DFT results

## EuHfO2S in P4/mmm, on the lattice of EuTiO2S
DFT (PBEsol) results
highest spin magnetic moment among all atomic sites: 6.589 Bohr magnetons

## ordered Ta₂Mo₀.₅W₀.₅Co in P4/mmm, (110) plane strained biaxially by +2.25%
DFT (PBEsol) results
magnetic moment per atom: 0.24 μ_B/atom

## AgCuSn in I4/mmm
r2SCAN meta-GGA results
mean atomic volume: 17.9 A^3/atom

## ZnCd₂SeTe₂ in P3m1, (0001) plane strained biaxially by +1.5%
DFT (PBE) results
calculated bandgap: 0.49 eV

## matlockite-type BaFI in P4/nmm, +1.6% uniaxial strain along [100]
DFT (PBEsol) results
remark: without LO-TO splitting
highest Γ-point phonon frequency: 242 cm-1

## GaAlNBi in Pmm2
PBE+D3(BJ) results
mean atomic volume: 19.6 A^3/atom

## TlPbI3 in Pm-3m
DFT (PBEsol) results
mean atomic volume: 46.8 A^3/atom
measured: TlPbI3 (Cmcm): volume 40.81 Å³/atom (diffraction)

## HfO₂ in Pca2₁, at a pressure of 2.5 GPa
r2SCAN meta-GGA results
calculated bandgap: 4.97 eV
measured: HfO2 (phase not stated) at ambient pressure: band gap 5.8 eV (approximate value)

## MnCdAsCl in R3m, (101̄0) plane strained biaxially by -2%
PET-OMat-S (machine-learned potential) results
remark: not the ground state
mean atomic volume: 27.3 A^3/atom

## PtCoRuSi₆ in P3m1
DFT-LDA results
calculated bandgap: 0.00 eV

## ordered CuCl₀.₅I₀.₅ in P4mm
PBEsol0 results
calculated lowest direct bandgap: 2.488 eV

## ordered Mg₀.₂₅Hg₀.₂₅Zn₀.₅Te in Cm
DFT (PBE) results
formation energy per atom: -0.47 eV/atom

## alpha-cristobalite SiO₂ in P4₃2₁2, [001]–[100] shear strain: +2.25%
HSE06 hybrid DFT results
calculated bandgap: 7.55 eV
measured: unstrained SiO2 (hexagonal, P3121): band gap 8.9 eV (direct)

## Cd4SSeTe2 in P3m1, P3m1 order with 30% unlike pairs
SevenNet-l3i5 (machine-learned potential) results
elastic constant C44: 11.25 GPa
ω_max(Γ) of the simulation cell: 254.3 cm-1
total energy with respect to the P3m1 configuration with 20% unlike-atom pairs: 0.822 meV atom⁻¹
polycrystalline Poisson's ratio ν (Hill average): 0.355
longitudinal sound velocity vl (polycrystalline): 3.224 km/s
transverse elastic wave velocity in the polycrystal: 1.528 km/s

## LaPdCu4 in R3m, at 3 GPa
DFT (PBEsol) results
change in cell volume: -2.468 %

## rock-salt LaAs in Fm3̄m
RPBE results
arithmetic mean of the Voigt and Reuss shear moduli: 38.15 GPa
isotropic Young's modulus in the Voigt–Reuss–Hill (VRH) scheme: 94.69 GPa
elastic constant C11: 136.4 GPa
elastic constant C12: 23.11 GPa
elastic constant C44: 29.13 GPa

## Pt₂RuMo₃Si₃ in P3m1
PET-OMat-S (machine-learned potential) results
mean atomic volume: 16.9 A^3/atom

## InTaZrC in P6̄m2
LAK results
remark: doubtful: it includes the strain energy of another functional's geometry
formation energy per atom: -0.61 eV/atom

## Mn2HgSn in Pmmm, +3% biaxial strain in the (100) plane
DFT (PBE) results
distance from Sn to its farthest first-shell neighbor: 3.156 Å
strain perpendicular to the (100) plane: -3.032 %

## PbCdSSe in Pmm2
DFT-LDA results
remark: doubtful
electronic DOS in a window of about ±0.2 eV centered on the Fermi energy: 0.052 states/eV per atom

## WTaCSi in C2/m, (001) plane strained biaxially by +1.2%
DFT (PBEsol) results
electronic DOS in a window of about ±0.2 eV centered on the Fermi energy: 0.414 states/eV per atom
total energy per atom referenced to zero strain: 5.722 meV atom⁻¹
average in-plane stress (tensile positive): 5.874 GPa

## ordered Ta₀.₅Nb₀.₅N in Imm2, lattice parameters set to TaWN₂ values
r2SCAN meta-GGA results
electronic DOS in a window of about ±0.2 eV centered on the Fermi energy: 0.043 states/eV per atom

## ordered Ba₀.₅Ca₀.₅SnO₃ in P4/mmm
DFT (PBEsol) results
remark: without LO-TO splitting
highest Γ-point phonon frequency: 789 cm-1

## rock-salt NaH
DFT (PBE) results
ε(0): 10.1